Simulation summary

| crystal | symmetry | experiment | theory | result |
|---|---|---|---|---|
| cubic Co$_{2}$GeMn | No. 225 | ordered moment = 3.25 μB (for Mn, XMCD) | r2SCAN | DOS within ~0.4 eV of E$_{F}$ 0.360 states/eV per atom; degree of spin polarisation around E$_{F}$ 63.24 %; maximum spin magnetic moment on a single atom 3.226 μB |
| TiPtAl5 | P4/mmm | - | HSEsol | DOS within ~0.4 eV of E$_{F}$ 0.357 states/eV per atom |
| tetragonal La$_{2}$P$_{4}$Pt$_{3}$Ru | No. 115 | - | PBEsol | DOS within ~0.4 eV of E$_{F}$ 0.460 states/eV per atom |
| HfCoIn5 | P4/mmm | - | r2SCAN | DOS within ~0.4 eV of E$_{F}$ 0.435 states/eV per atom |